When As1 Ga1 In1 Sb1 in Pmm2 is calculated with PBEsol, the longest distance from Sb to its first shell of neighbours is 2.775 Å.
We ran LDA on Au1 Co1 Cu1 In1 in F4̄3m ((110) biaxial strain, ε = -2.4%) (remark: doubtful) and found that its mean in-plane stress, positive in tension is -7.815 GPa.
We ran PBEsol on Fe6 Ga1 Sn1 in P4/mmm (under 10 GPa pressure) and found that its density of states within about 0.2 eV of the Fermi level is 0.571 states/eV per atom, its spin polarisation near the Fermi level is -58.74 % and its largest spin moment on one atom is 2.289 μB.
We ran PBE on KO3Br in R3m and found that its volume is 18 Å³ per atom. In experiments on it, the volume is 16.95 Å³/atom (diffraction).
When O6 Pb2 Sc1 Ta1 in Pmm2 is calculated with PBEsol (remark: without LO-TO splitting), the top optical phonon is 745 cm⁻¹. In experiments on O6 Pb2 Sc1 Ta1 (Fm-3m), the highest zone-centre phonon is 823 cm⁻¹ (single crystal, Raman scattering).
When Co3 Ni1 Si4 in R3 is calculated with PET-OMat-S (machine-learned potential), the energy of formation is -0.6 eV per atom.
When MgSe (magnesium selenide) in R3m is calculated with r²SCAN+D4, the energy relative to the P63mc structure is -1.70 meV/atom.
When Ga1 Nb1 S4 in P2/m is calculated with LDA (VWN), the computed band gap is 0.0 eV.
When thortveitite-type cadmium pyroarsenate ((001) biaxial strain, ε = +0.75%) is calculated with HSE06@PBE, the computed smallest direct gap is 3.608 eV.
When 8H-zinc sulfide ((0001) biaxial strain, ε = -1.5%) is calculated with Stillinger-Weber (force field), the energy relative to the unstrained cell is 3.455 meV/atom and the mean in-plane stress, positive in tension is -2.066 GPa.
We ran revPBE on I1 P1 Zn2 in P6̄m2 and found that its volume is 23 Å³ per atom.
We ran SevenNet-0 (machine-learned potential) on Hf1 O4 V1 in Pc and found that its volume is 11 Å³ per atom.
We ran PBEsol on Au2 Ni1 Pt1 in P2/m and found that its net moment is 0.0 μB per atom.
When Bi1 Mg2 Te2 in P6₃/mmc is calculated with r²SCAN+D3(BJ), the computed band gap is 0.0 eV.
When La2 Li1 Ni1 Sb4 in P4̄m2 ((100) biaxial strain, ε = -2%) is calculated with PBE, the density of states within about 0.2 eV of the Fermi level is 0.405 states/eV per atom, the energy relative to the unstrained cell is 7.374 meV/atom and the mean in-plane stress, positive in tension is -2.402 GPa.
We ran PBE on Mg2 Se3 Te3 Zn4 in P3m1 and found that its energy of formation is -0.7 eV per atom.